Simulation summary

- ordered LaZnAl0.75In0.25 [Pm, No. 6], -0.75% uniaxial strain along [100]: DFT-HSE06 calculated band-gap energy 0.00 eV
- Cu2GeS3 [Imm2, No. 44]: DFT-HSE06 (remark: doubtful) calculated band-gap energy 0.70 eV; vs measured: Cu2GeS3 (Cc): band gap = 1.59 eV (exciton photoluminescence)